BaCa2P2 (P-3m1), +1.5% uniaxial strain along [11-20]
functional: MACE-MPA-0 (machine-learned potential)
E(ε) − E(0): 1.065 meV atom⁻¹
uniaxial stress σ (positive in tension): 0.745 GPa

rhombohedral La₂Sc₂InN₅ (R3m)
functional: HISS
theoretical band-gap energy: 1.63 eV

rhombohedral Ca₂IrB (R3m)
functional: PBEsol
bulk elastic modulus: 56 GPa

cubic W₃Ru (Pm3̄m)
functional: r2SCAN
mass density: 17.55 g/cm3
average nearest-neighbour interatomic distance: 2.795 Å
cell parameter a: 3.953 Å
Ru-site bond length averaged over the 12 nearest neighbours: 2.795 Å

GaPOSe2S (P1)
functional: r2SCAN
ε_∞ (isotropic average): 4.987
static refractive index n(0) averaged over directions: 2.233

cubic Mg₃ZnTe₄ (P4̄3m), +4.5% biaxial strain in the (111) plane, other dimensions held
functional: r2SCAN
average nearest-neighbour interatomic distance: 2.783 Å
distance from tellurium to the closest atom in its first coordination shell: 2.715 Å
distance from Te to its farthest first-shell neighbor: 2.891 Å

CsK4CuO2S (P4/mmm), on the lattice of RbK4CuO2S
functional: MACE-MPA-0 (machine-learned potential)
lowest zone-center optical phonon frequency (negative if imaginary): 28.81 1/cm

cubic Ca₂PdAu (Fm3̄m)
functional: HSE06
average volume per atom: 23.4 A^3/atom

NbV3O10 (Pm)
functional: r²SCAN+D3(BJ)-ATM
average volume per atom: 11.7 A^3/atom

rhombohedral AlBP₂ (R3m), +3.6% shear strain between [1-100] and [0001]
functional: B3LYP
theoretical band-gap energy: 1.73 eV

Ta₂GaC MAX phase
functional: r2SCAN
phonon-limited in-plane resistivity ρ_ab at 300 K: 14.81 μΩ-cm
phonon-limited electrical resistivity ρ_c at 300 K: 53.23 μΩ-cm
electron-phonon coupling constant λ: 0.450
electron mean free path (EMFP) at 300 K: 7.221 nm

orthorhombic CaCdF₄ (Pmmn), 2 + 2 superlattice
functional: PBEsol
bulk elastic modulus: 97 GPa

trigonal Tl₃ClBr₂ (P3̄m1)
functional: LDA
c33: 31.72 GPa
c44: 20.45 GPa
VRH Poisson's ratio: 0.360
longitudinal sound velocity v_l (polycrystalline): 2.416 km/s
transverse elastic wave velocity in the polycrystal: 1.129 km/s
Debye temperature from elastic constants: 118.8 K

InGa2AlP4 (P-42m), +1% biaxial strain in the (001) plane
functional: HSE06
theoretical direct band gap: 2.099 eV

rhombohedral NbV₂S₃ (R32)
functional: PET-OMAD-S (machine-learned potential)
polycrystalline shear modulus in the Voigt-Reuss-Hill approximation: 99.81 GPa
Hill Young's modulus E_H: 250.9 GPa
highest Gamma-point phonon wavenumber of the calculated cell: 410.4 1/cm
mixing energy relative to NbS and VS in the P6̄m2 structure: 30.33 meV atom⁻¹
VRH Poisson's ratio: 0.257
longitudinal sound velocity v_l (polycrystalline): 7.186 km/s

Sc2AlN3 (P-3m1), -1.5% biaxial strain in the (0001) plane
functional: LDA
theoretical direct band gap: 1.663 eV

cubic CaMnCr₄Se₈ (F4̄3m), -0.5% uniaxial strain along [111]
functional: HISS
average volume per atom: 23.0 A^3/atom

monoclinic Ba₂Al₃GaSe₈ (Pm)
functional: r2SCAN
average volume per atom: 29.3 A^3/atom

monoclinic W₄S₆TeSe (Cm)
functional: optPBE-vdW
m_h* (harmonic average over directions): 0.906 mₑ
mixing energy relative to W₂S₃Se and W₂S₃Te in the Pm structure: 0.174 meV atom⁻¹

monoclinic ScTaO₄ (C2/c)
functional: r2SCAN
average volume per atom: 11.0 A^3/atom

trigonal Hf₃ZrSe₅Te₃ (P3m1)
functional: LDA
density of states within about 0.4 eV of the Fermi energy: 0.240 states/eV per atom

rhombohedral CaSnSe₂ (R3̄m)
functional: HSE06
theoretical band-gap energy: 1.44 eV

Co2HfGa (P4/mmm), +3% biaxial strain in the (001) plane
functional: r²SCAN+SOC
magnetic moment: 0.26 μB per atom
experimental value: unstrained Co2HfGa (Fm-3m): saturation moment per atom 0.15 μB

HfRuNiSi2 (I-4m2)
functional: PBEsol
bulk elastic modulus: 203 GPa

orthorhombic Cs₂SeS₂ (Cmc2₁)
functional: r²SCAN+D3(BJ)-ATM
E_f: -1.06 eV atom⁻¹

monoclinic Ba₂LaZrO₆ (C2/m), -2.4% uniaxial strain along [010], other dimensions held
functional: HSE06
theoretical band-gap energy: 0.00 eV

tetragonal LiYOS (P4/nmm)
functional: r2SCAN
CBM effective mass: 0.46 mₑ

tetragonal InAl₂PAs₂ (I4̄m2)
functional: LDA
E_f: -0.41 eV atom⁻¹

Ti3Ru (Cmcm)
functional: MACE-MPA-0 (machine-learned potential)
polycrystalline shear modulus in the Voigt-Reuss-Hill approximation: 44.39 GPa
Hill Young's modulus E_H: 121.2 GPa
relative energy vs. the Immm polymorph: 69.42 meV atom⁻¹
VRH Poisson's ratio: 0.365
longitudinal sound velocity v_l (polycrystalline): 5.663 km/s
transverse elastic wave velocity in the polycrystal: 2.612 km/s

orthorhombic Si₇C (Pmm2), -0.8% uniaxial strain along [100]
functional: vdW-DF2
E(ε) − E(0): 0.660 meV atom⁻¹
uniaxial stress σ (positive in tension): -1.402 GPa

MgZnO2 (I41/amd), at 7.5 GPa
functional: r2SCAN
cell parameter a: 4.176 Å
lattice parameter c: 8.402 Å
mass density: 5.517 g/cm3
average nearest-neighbour interatomic distance: 2.067 Å
distance from magnesium to the closest atom in its first coordination shell: 2.060 Å
distance from Mg to its farthest first-shell neighbor: 2.088 Å

hexagonal Ca₃As₂P (P6̄2m), +0.75% uniaxial strain along [0001]
functional: HSE06
theoretical band-gap energy: 0.47 eV